Calculated properties

With r²SCAN, we obtain for SnSi₁₁ [C222] (biaxially strained by +1.5% in the (001) plane) an atomic volume of 16.6 A^3/atom.

With GGA-PBE, we obtain for ordered TiS₀.₇₅Se₀.₂₅Te [P3m1] a density of states N(E) averaged over approximately E_F ± 0.4 eV of 0.420 states/eV per atom.

With optB86b-vdW, we obtain for hexagonal diamond Sn (remark: doubtful) a density of states N(E) averaged over approximately E_F ± 0.2 eV of 0.056 states/eV per atom.

Calculations on Ni₂Pt₃Co [C2/m] (biaxially strained by +1.5% in the (001) plane) with EAM (force field) yield an E_strained − E_unstrained of 3.790 meV atom⁻¹ and a mean biaxial stress (tension positive) of 3.139 GPa.

With PBE+rVV10L, we obtain for VBiO₄ [P2/m] (remark: doubtful: it includes the strain energy of another functional's geometry) a formation energy per atom of -1.70 eV per atom.

With GGA-PBE, we obtain for Cd₂AsH [P4/mmm] an atomic volume of 19.1 A^3/atom.

When unstrained Ni2KSe2 (I4/mmm) is measured, the band gap is 0 eV (metallic, no gap). With GGA-PBEsol, we obtain for Ni₂KSe₂ [I4/mmm] (biaxially strained by +2.4% in the (001) plane, cell otherwise fixed) a theoretical energy gap of 0.00 eV.

Calculations on InAgKCsCl₆ [P4₂/mmc] with GGA-PBEsol yield an atomic volume of 27.8 A^3/atom.

Calculations on ordered BaZr₀.₅Ti₀.₅O₃ [Fm3̄m] (uniaxial strain ∥ [001]: +3%) with PET-OMAD-S (machine-learned potential) yield an E_strained − E_unstrained of 8.689 meV atom⁻¹ and a uniaxial stress (tension positive) of 6.638 GPa.

Calculations on In₂Ca₂O₅ [C2/c] with SevenNet-l3i5 (machine-learned potential) yield a bulk modulus K of 101 GPa.

Calculations on Zn₂Na₂SiSe [P4mm] (biaxially strained by +1.5% in the (001) plane) with GGA-PBEsol yield a theoretical direct band gap of 0.442 eV.

With MACE-MPA-0 (machine-learned potential), we obtain for B₂NP [P3m1] an atomic volume of 9.1 A^3/atom.